trigonal ordered Mg0.5Zn0.5O (P3m1) (+1.6% uniaxial strain along [0001]) was studied in GW (G₀W₀@PBE), where its computed smallest direct gap equals 3.359 eV. Experiment gives Mg0.5Zn0.5O (alloy, P63mc) a band gap of 4.5 eV (film). wurtzite GaSb (P6_3mc) (+2% biaxial strain in the (10-10) plane, other dimensions held) was studied in PET-OMat-S (machine-learned potential) (remark: without LO-TO splitting), where its top optical phonon equals 201 cm⁻¹. In experiments on unstrained GaSb (zinc blende, F-43m), the highest zone-centre phonon is 225.6 cm⁻¹ (Raman scattering). hexagonal Mn6AlSn (P-6m2) was studied in PET-OMat-S (machine-learned potential) (remark: not the ground state), where its bulk modulus equals 92 GPa. Within PBE, rhombohedral Ga3ScO6 (R32) (remark: doubtful) is found to have a hole mass (harmonic mean over directions) of 2.916 m_e. Within PBEsol, rock-salt LaS (Fm-3m) (at 6 GPa) is found to have a density of states within about 0.2 eV of the Fermi level of 0.508 states/eV per atom and a mean Fermi velocity of 7.648 10⁵ m/s. Within PBEsol, tetragonal Sr2HfSnO6 (P4/mmm) (at 5 GPa) (remark: doubtful) is found to have a hole mass (harmonic mean over directions) of 1.276 m_e. Na6S5O (P3) was studied in PBEsol, where its computed band gap equals 0.94 eV. CaCu5-type YCo5 (+2.25% biaxial strain in the (0001) plane) was studied in r2SCAN, where its net moment equals 1.33 μB per atom. Experiment gives unstrained YCo5 (P6/mmm) a saturation moment per atom of 1.38 μB (average per Co atom). Within HSE06@PBE, Al2TaNbO8 (Cm) is found to have a computed band gap of 5.68 eV. rhombohedral ordered Sn0.125Ge0.125Si0.75 (R3m) (+3.6% biaxial strain in the (0001) plane) was studied in AM05 (remark: doubtful: so small a gap may close between the k-points), where its computed band gap equals 0.04 eV. Within PBE+D3(BJ), trigonal ordered InSe0.25S0.75 (P-3m1) (+2% biaxial strain in the (0001) plane) is found to have a hole mass (harmonic mean over directions) of 0.132 m_e, an energy relative to the unstrained cell of 5.366 meV/atom and a mean in-plane stress, positive in tension of 1.553 GPa. Within r²SCAN+rVV10, monoclinic TiPtS2Se2 (C2/m) (remark: doubtful: it includes the strain energy of another functional's geometry) is found to have an energy of formation of -0.88 eV per atom. monoclinic BaAgVF7 (C2) was studied in PBE+U, where its energy of formation equals -3.03 eV per atom. TaCrC2 (R-3m) was studied in MACE-MPA-0 (machine-learned potential), where its lowest optical phonon at the zone centre (negative if imaginary) equals 54.07 cm⁻¹. Within PBE0@PBE, cubic Sr2SbPO6 (Fm-3m) is found to have a computed smallest direct gap of 5.057 eV. BiSb3Se3Te3 (R3m) (-2.25% biaxial strain in the (001) plane) was studied in r²SCAN+D3(BJ), where its volume equals 29.6 Å³ per atom. Within PBE, monoclinic Hf4Zr2C3N3 (Cm) (+2.4% biaxial strain in the (010) plane) is found to have a computed band gap of 0.00 eV. Within SevenNet-0 (machine-learned potential), cubic NiGaAs (F-43m) is found to have a lowest optical phonon at the zone centre (negative if imaginary) of 83.78 cm⁻¹. monoclinic AgIn (C2/m) (-2.4% biaxial strain in the (001) plane) was studied in LDA, where its computed band gap equals 0.00 eV. Within r2SCAN, tetragonal Sr2ZrRuO6 (I4/m) (at 3 GPa) is found to have a density of states within about 0.2 eV of the Fermi level of 0.260 states/eV per atom, a spin polarisation near the Fermi level of -100 % and a largest spin moment on one atom of 1.488 μB. fcc Co was studied in PBE, where its density of states within about 0.2 eV of the Fermi level equals 1.192 states/eV per atom, its mean Fermi velocity equals 3.679 10⁵ m/s, its spin polarisation near the Fermi level equals -74.43 %, its shear modulus (Hill average) equals 98.67 GPa, its Young's modulus (Hill average) equals 254.9 GPa and its elastic constant C11 equals 282.4 GPa. As measured, Co (Fm-3m) has a Young's modulus of 199.7 GPa (β (fcc), 298 K) and a C11 of 225 GPa (298 K). As measured, Co (P63/mmc) has a shear modulus of 75 GPa. rhombohedral ScIn2GaO6 (R3) (+2% biaxial strain in the (0001) plane, other dimensions held) was studied in PBE, where its mean electron mass equals 0.25 electron masses. Within PBEsol+D3(BJ), Ga4Te2SeS (P3m1) (remark: doubtful: the gap is so narrow that the bands may be inverted) is found to have a mean electron mass of 0.08 electron masses. Within PBEsol, monoclinic Cd3TeO6 (+3% biaxial strain in the (010) plane, other dimensions held) is found to have a computed band gap of 0.32 eV.